r²SCAN+rVV10 predicts that GaInN2 (I-42d, No. 122) has a compression modulus of 170 GPa.
r2SCAN meta-GGA predicts that the (011) face of W8Sr24PN31 (Cm, No. 8) has a γ_surf of 0.64 J/m^2.
r2SCAN meta-GGA gives ThCuCsSeS2 (Cmcm, No. 63) a D_calc of 5.34 g cm⁻³ and an E_coh of 4.82 eV per atom.
the study of doping limits (r²SCAN+rVV10, against HSE06's band edges) predicts that InLaSrSeS3 (Pmc2_1, No. 26) has an E_CBM − E_pin for n-type doping of 0.70 eV, a Fermi-level limit for hole doping, measured upward from the top of the valence band of 1.12 eV and a lesser of the p-type doping limit above E_V and the n-type doping limit below E_C of 0.70 eV.
r2SCAN meta-GGA gives the (111) face of Heusler SnPd2Ho a workfunction of 4.52 eV.
HSE06 hybrid DFT predicts that SrCu16Be7Ge7SiSe32 (P-42m) has a D_calc of 5.22 g cm⁻³.
r²SCAN+rVV10 gives BaSrIr (F-43m) an E_form of -0.11 eV per atom.
DFT (PBEsol) gives a dilute Cu solute in TaNb2N3 (P-6m2) a Cu solution energy E_sol of 2.29 eV, a copper solution energy E_sol at saturation of 2.29 eV, a Cu impurity relaxation volume Ω_rel of -2.1 Å³ and a heat of solution at saturation minus that from the element of 0.00 eV.
r2SCAN meta-GGA predicts that the (001) surface of BaCaPd4Si4 (Pmma) has a γ_surf of 0.87 J/m^2.
r²SCAN+rVV10 predicts that CaCs2H2Cl2 (I4/mmm, No. 139) has a magnetic moment per atom of 0.00 μB/atom.
r2SCAN meta-GGA gives MnB4 (Pnnm) a D_calc of 4.52 g cm⁻³, an energy relative to competing phases of -31 meV atom⁻¹, an E_coh of 5.81 eV per atom and a Fermi-level density of states of 0.05 per eV per atom. Experimentally, MnB4 (monoclinic) has a density of 4.45 g/cm³ (theoretical density).
a learned potential, on slabs that it relaxed and DFT didn't gives Be8Se9 (C2, No. 5) an average surface energy of the equilibrium crystal shape from slabs relaxed with a machine-learned potential rather than DFT of 0.23 J/m^2, a relative area of the predominant {hkl} family on the equilibrium crystal shape (ECS), from MLIP-optimized slabs without DFT reoptimization of 78 %, a flatness of the equilibrium crystal shape from slabs relaxed with a machine-learning potential rather than DFT of 6.96, a Wulff shape elongation (MLIP-relaxed slabs, no DFT relaxation) of 1.02 and a Wulff shape sphericity (MLIP-relaxed slabs, no DFT relaxation) of 0.51.
r2SCAN meta-GGA gives the (02-21) face of Ti4Cu3Te8 (P-3m1, No. 164) a γ_surf of 0.22 J/m^2.
r2SCAN meta-GGA gives Th5Si4 (Pnma, No. 62) a compression modulus of 87 GPa.
r2SCAN meta-GGA predicts that Ta16Al7LiO48 (Fmmm, No. 69) has a shear modulus G of 122 GPa and a Young's modulus of 312 GPa.
HSE06 hybrid DFT predicts that AuAgSe (C2/m, No. 12) has a calculated band-gap energy of 0.79 eV.
r2SCAN meta-GGA predicts that the (01-15) surface of alpha-GeTe (R3m) has a γ_surf of 0.22 J/m^2.
r2SCAN meta-GGA gives NbZrBa2O6 (R-3m, No. 166) a D_calc of 6.15 g cm⁻³, an energy relative to competing phases of 126 meV atom⁻¹ and an E_coh of 6.55 eV per atom.
r2SCAN meta-GGA predicts that the (411) surface of La4Mg6IrSn6 (Im-3m) has a γ_surf of 1.02 J/m^2.
r2SCAN meta-GGA predicts that K2Cu3Si4O8Te2 (P-3m1) has a compression modulus of 37 GPa.
r2SCAN meta-GGA gives CdCa2O3 (C2/c, No. 15) a shear modulus G of 70 GPa and a Young's modulus of 177 GPa.
r2SCAN meta-GGA predicts that Al3Pd2Sm (P6/mmm, No. 191) (remark: 4f moments left out) has a magnetic moment per atom of 0.00 μB/atom. Measurements on Al3Pd2Sm (P6/mmm) find a saturation moment per atom of 0.02667 μB (single crystal, 1.9 K, SQUID magnetometry).
r2SCAN meta-GGA gives the (11-20) face of rhombohedral zinc germanate (on: cation) (remark: with the H2O and NH3 split) an E_ads(H2O) − E_ads(NH3) on a metal or metalloid ion of -0.03 eV.
derived from HSE06, and from the study of doping limits (r²SCAN, against HSE06's band edges) predicts that SnAl2MgP4 (I-4, No. 82) has a width of the Fermi-level window between the doping limits of 0.63 eV.